DFT results

GFN1-xTB (tight binding) predicts that TiS2 [P42/nmc] (external pressure of 4 GPa) (remark: doubtful) has an atomic volume of 16.4 Å³ per atom. Measurements on TiS2 (C2/m) at ambient pressure find a volume of 39.12 Å³/atom (diffraction).

MACE-MPA-0 (machine-learned potential) predicts that CdSnSSe [P4/mmm] has an atomic volume of 24.4 Å³ per atom.